Simulation summary

Compound	Space group	Case	Functional	Pourbaix decomposition energy at pH 7 and 0 V [eV/atom]	Mole fraction of constituent elements other than O and H leached or evolved as gas at 0 V, pH 7 [%]	Volume of O-bearing solid corrosion products normalized to the volume of material consumed (pH 7, 0 V)
Zr-Co-Bi compound Zr₆CoBi₂	P6̄2m	pH: 7	a Pourbaix diagram (r2SCAN, with tabulated energies of ions and oxides)	3.54	11	1.1